Calculated properties

InLiSSe (No. 24) (uniaxially strained by -3% along [100]) was studied in r2SCAN meta-GGA, where its E_strain equals 1.615 meV per atom and its applied uniaxial stress (σ > 0 for tension) equals -0.673 GPa.
HgW8 (No. 139) (lattice parameters set to Ta8Hg values) was studied in HSE12s, where its average DOS within approximately ±0.2 eV of the Fermi level equals 0.692 states/eV per atom.
Within rVV10, LaBr2I (R-3m) (remark: doubtful: the cell is unstable against strain in DFT) is found to have an elastic stiffness constant C11 of 45.15 GPa, an elastic stiffness constant C12 of 57.38 GPa, an elastic stiffness constant C13 of 13.61 GPa, an elastic stiffness constant C33 of 25.82 GPa and an elastic stiffness constant C44 of 10.13 GPa.
ZnNiSi (No. 74) was studied in HSE06 hybrid DFT, where its calculated Eg equals 0.00 eV.
Pb2RbCsCl6 (No. 31) was studied in r2SCAN meta-GGA, where its V/N equals 32.6 Å³ per atom.
HgBeS2 (No. 26) was studied in HSE06 hybrid DFT, where its calculated Eg equals 2.12 eV.
SnPb3Te4 (No. 166) was studied in GFN1-xTB (tight binding) (remark: without LO-TO splitting), where its highest phonon wavenumber at q = 0 (without LO–TO splitting) equals 192 cm-1. As measured, Sn0.25Pb0.75Te (alloy, Fm-3m) has a highest zone-centre phonon of 35.7 cm⁻¹ (film, 300 K, infrared reflectivity).
Ti2TaC3 (P-3m1) was studied in HSE06 hybrid DFT (remark: without LO-TO splitting), where its highest phonon wavenumber at q = 0 (without LO–TO splitting) equals 692 cm-1.
Within r2SCAN+rVV10, manganese disilicide (No. 180) is found to have a magnetic moment per atom of 0.33 μB/atom.
ordered IrGa0.5Al0.5 (No. 123) was studied in DFT (PBEsol), where its elastic stiffness constant C13 equals 223.2 GPa, its elastic stiffness constant C33 equals 292.3 GPa, its elastic stiffness constant C44 equals 104.8 GPa, its unscreened plasma energy averaged over polarisation directions equals 4.701 eV, its ωp (basal plane) equals 4.850 eV and its Drude plasma energy ħω_p along the c axis equals 4.388 eV.
chalcopyrite MgSiN2 (I-42d) (+2% biaxial strain in the (001) plane) was studied in PBEsol on HSE06 bands + SOC, where its isotropic average of the electron mobility at T = 300 K equals 227.1 cm²/(V s), its μn (∥ strain plane, avg., 300 K) equals 232.2 cm²/(V s) and its electron mobility μe normal to the strain plane at 300 K equals 217.0 cm²/(V s).
Al2CO (P-4m2) was studied in TM, where its formation energy equals -1.28 eV per atom.
BaBi2O4 (Cmcm) was studied in SCAN+rVV10, where its average electron effective mass equals 0.61 m0.
Within HSE06 hybrid DFT, Al5Mg (No. 1) (remark: doubtful: it includes the strain energy of another functional's geometry) is found to have a formation energy of 0.05 eV per atom.
AlCuRhSc (No. 216) was studied in r2SCAN meta-GGA, where its calculated Eg equals 0.00 eV.
SrBaPF (No. 129) was studied in DFT-LDA (remark: doubtful: it includes the strain energy of another functional's geometry), where its formation energy equals -2.09 eV per atom.